| Compound | Space group | System | Theory | Remark | Result | measured |
|---|---|---|---|---|---|---|
| Ge3HfSn2O9 | P4mm | on the lattice of Ge3HfTi2O9 | rVV10 | - | reciprocal of the direction-averaged inverse hole effective mass 0.938 m₀ | - |
| RhO2 | Fm-3m | - | PBEsol | - | DOS within ~0.2 eV of EF 0.463 states/eV per atom; average band velocity magnitude at EF 4.567 10⁵ m/s | - |
| V6OsGe | Pm-3 | +3% uniaxial strain along [110] | PBE | - | volume per atom 13.8 Å³/atom | - |
| beta-H2CdO2 | - | - | HSE06@PBE | - | calculated energy band gap 3.22 eV | H2CdO2 (P-3m1): band gap 4.45 eV (nanostructure, 40 nm, optical absorption) |
| ReTe2 | P-3m1 | - | PET-OMat-S (machine-learned potential) | doubtful: it includes the strain energy of another functional's geometry | enthalpy of formation 0.28 eV/atom | - |
| NaCl-type LuSe | - | - | PBE | - | single-crystal elastic constant C44 3.18 GPa; ν_VRH 0.378 | - |
| GeSi4C5 | P3m1 | - | PET-OMAD-S (machine-learned potential) | - | lowest q = 0 optical phonon frequency ν_opt (minus sign if imaginary) 128.6 cm⁻¹ | - |
| HfZrH4 | Fd-3m | - | r²SCAN | - | density ρ 8.480 g cm⁻³; average distance from each atom to its closest neighbor 2.044 angstrom; unit-cell parameter a 9.501 angstrom | - |